## EuAgSeF(100) surface [P4/nmm], 10.2 Å thin film
DFT-r2SCAN results
calculated energy band gap: 0.00 eV
measured: bulk EuAgSeF (P4/nmm): band gap = 2.11 eV (powder, diffuse reflectance spectroscopy)

## VO [P4/nmm]
DFT (LDA) results
calculated energy band gap: 0.00 eV

## YFe4As2(100) surface [P42/mnm], 7.1 Å thin film
DFT-HSE06 results
calculated energy band gap: 0.00 eV

## ScTa4Fe5 [P4/mmm]
HISS results
calculated energy band gap: 0.00 eV

## AuBi [Fm-3m]
DFT-PBEsol results
calculated energy band gap: 0.00 eV

## Zr2ZnAl(010) surface [Amm2], 8.4 Å thin film
DFT-HSE06 results
calculated energy band gap: 0.00 eV

## BaNiAuP [P4/nmm], (100) surface, 5.8 Å film
DFT-PBEsol results
calculated energy band gap: 0.00 eV

## Hg2Zn2S3Te(11-20) surface [P3m1], 6.1 Å thin film
DFT-HSE06 results
calculated energy band gap: 2.20 eV

## Sc6Sb5Se [C2/m], (010) surface, 6.1 Å film
DFT-HSE06 results
calculated energy band gap: 0.00 eV

## PtPd2Te3Se3(11-20) surface [P3m1], 3.9 Å thin film
DFT-PBEsol results
calculated energy band gap: 0.00 eV

## Ba4CuZn(110) surface [P4/mmm], 11.3 Å thin film
DFT-r2SCAN results
calculated energy band gap: 0.00 eV

## TiWO5 [Cm]
HISS results
calculated energy band gap: 3.42 eV